Calculated properties

HSE predicts that an In substitutional on Mo (site 1 of 3) in V₃Mo₅N₈ in P6̄m2, no. 187 (20% In) has a DOS within ~0.4 eV of EF of 0.296 states/eV per atom, a spin polarization P close to the Fermi level of 8.41 %, a net μ_spin per cell of 3.066 μ_B and a largest single-site spin moment (m_max) of 1.556 μ_B. LDA gives rhombohedral CrCl₃ in R3̄, no. 148 a magnetization M of 0.75 Bohr magnetons per atom. As measured, CrCl3 (R-3) has a saturation moment per atom of 0.75 μB (rhombohedral low-temperature phase, in a saturating field, 2 K, magnetization). GGA-PBEsol predicts that a B substitutional on C (next to 2 Sc and 4 Ta) in ScTaC₂ in Pmmn, no. 59 (12.5% B) has a DOS within ~0.4 eV of EF of 0.227 states/eV per atom. GGA-PBEsol gives Ba8CuPt15 in R-3m a DOS within ~0.4 eV of EF of 0.470 states/eV per atom.